[PBE0@PBE] LaAlO3 (space group I4/mcm), +1% biaxial strain in the (001) plane: calculated E_g^dir = 6.134 eV [measured: unstrained LaAlO3 (R-3c): band gap 5.6 eV (single crystal, optical measurement)]
[PBE0@PBE] ordered Cd₀.₂₅Zn₀.₇₅S₀.₂₅Se₀.₇₅ (space group R3m, No. 160), under uniaxial strain of +2% in the [11̄00] direction: calculated E_g^dir = 2.734 eV